Formula & Space group & System & Theory & Volume per atom [Å³ per atom] & measured \\
\hline
CrHf2N2W & P4mm, #99 & - & PET-OMat-S (machine-learned potential) & 12.6 & - \\
molybdenum diphosphide & P63/mmc, #194 & - & r2SCAN meta-GGA & 15.1 & - \\
InLaRh2Sb & I4mm, #107 & - & DFT (PBEsol) & 21.5 & - \\
rutile ruthenium oxide & - & +1.2% biaxial strain in the (001) plane & DFT (PBEsol) & 10.4 & unstrained RuO2 (P42/mnm): volume 10.46 Å³/atom (diffraction) \\
BePb4SSe4 & I4mm, #107 & - & rev-vdW-DF2 & 26.8 & - \\
cupric sulfide & P42/mmc, #131 & +1% biaxial strain in the (001) plane & DFT (PBEsol) & 17.6 & unstrained CuS (P63/mmc): volume 16.82 Å³/atom (55 K, diffraction) \\
Al8Cu2PtRu & C222, #21 & - & DFT (PBE) & 15.5 & - \\
Ge2N8SiSn3 & Pm, #6 & - & PET-OMat-S (machine-learned potential) & 14.5 & - \\
Hg2SSe & P3m1, #156 & - & Stillinger-Weber (force field) & 26.6 & - \\
Co3Fe & Pm-3m, #221 & - & EAM (force field) & 11.3 & - \\
zirconium nitride fluoride & F-43m, #216 & - & PET-OMat-S (machine-learned potential) & 11.8 & - \\
HgZnSTe & P3m1 & - & r2SCAN meta-GGA & 27.3 & - \\